{"formula": "GaIn₂AsSb₂", "sg": "Imm2", "xc": "DFT (PBEsol)", "compression modulus [GPa]": 49}
{"formula": "BHfN₂Cl", "sg": "I4̄m2", "xc": "DFT-LDA", "compression modulus [GPa]": 159}
{"formula": "Y3Sc2N5", "sg": "R-3m", "xc": "PET-OMAD-S+D3(BJ) (machine-learned potential)", "compression modulus [GPa]": 182}
{"formula": "Ti₂HfBa₃O₉", "sg": "Cmm2", "xc": "DFT (PBEsol)", "compression modulus [GPa]": 149}
{"formula": "TiAs", "sg": "Fm-3m", "xc": "DFT-LDA", "compression modulus [GPa]": 137}
{"formula": "CuNb₂", "sg": "P4/mmm", "case": "on the lattice of Ga2Cu", "xc": "PET-OMat-S (machine-learned potential)", "compression modulus [GPa]": 201}
{"formula": "NbHfN₂", "sg": "P6̄m2", "xc": "MACE-MPA-0 (machine-learned potential)", "compression modulus [GPa]": 301}
{"formula": "ordered In₀.₅Al₀.₅BAs₂", "sg": "R3m", "xc": "PET-MAD-S 1.6 (machine-learned potential)", "compression modulus [GPa]": 82}
{"formula": "PtSe₂", "sg": "P3̄m1", "case": "on the lattice of PtS2", "xc": "PBE+D3(BJ)", "compression modulus [GPa]": 149}
{"formula": "TaC", "sg": "P6₃/mmc", "case": "started as NiAs type", "xc": "DFT (PBEsol)", "compression modulus [GPa]": 315, "experimental value": "TaC (rock salt, Fm-3m): bulk modulus 283 GPa (single crystal, from measured single-crystal elastic constants)"}
{"formula": "MgCd3S2Se2", "sg": "P3m1", "xc": "PBEsol+D3", "compression modulus [GPa]": 64}
{"formula": "Ni₆PtMn", "sg": "Pmm2", "xc": "PET-OMat-S (machine-learned potential)", "compression modulus [GPa]": 178}
{"formula": "Y2InN3", "sg": "I4/mmm", "xc": "PET-OMAD-S (machine-learned potential)", "compression modulus [GPa]": 158}
{"formula": "PtAu", "sg": "Pm-3m", "xc": "r2SCAN meta-GGA", "compression modulus [GPa]": 202}
{"formula": "AuLiO", "sg": "I4/mmm", "xc": "DFT (PBE)", "compression modulus [GPa]": 68}
{"formula": "VTaN₂", "sg": "Pmm2", "xc": "DFT (PBEsol)", "compression modulus [GPa]": 348}
{"formula": "SnTi₅N₆", "sg": "C2/m", "xc": "PET-OMat-S (machine-learned potential)", "compression modulus [GPa]": 235}
{"formula": "Co₂PdPtSi₄", "sg": "Pm", "xc": "MACE-MPA-0 (machine-learned potential)", "compression modulus [GPa]": 182}
{"formula": "NiCoFe", "sg": "Amm2", "xc": "EAM (force field)", "compression modulus [GPa]": 154, "experimental value": "NiCoFe (alloy, Fm-3m): bulk modulus 177 GPa (from single-crystal sound velocities)"}
{"formula": "MgSiN₂", "sg": "P3m1", "xc": "DFT (PBEsol)", "compression modulus [GPa]": 159, "experimental value": "MgSiN2 (Pna21): bulk modulus 184 GPa (powder)"}
{"formula": "L12 NbZn3", "sg": "Pm-3m", "xc": "DFT (PBE)", "compression modulus [GPa]": 127}
{"formula": "In2AlN3", "sg": "Immm", "xc": "SevenNet-l3i5+D3(BJ) (machine-learned potential)", "compression modulus [GPa]": 210}
{"formula": "YAgSe₂", "sg": "P3m1", "xc": "SevenNet-l3i5 (machine-learned potential)", "compression modulus [GPa]": 40}
{"formula": "CsI", "sg": "Pm3̄m", "case": "on the lattice of TlI", "xc": "PET-MAD-S 1.6 (machine-learned potential)", "compression modulus [GPa]": 34, "experimental value": "unstrained CsI (cubic, Pm-3m): bulk modulus 13 GPa (polycrystal, 293 K)"}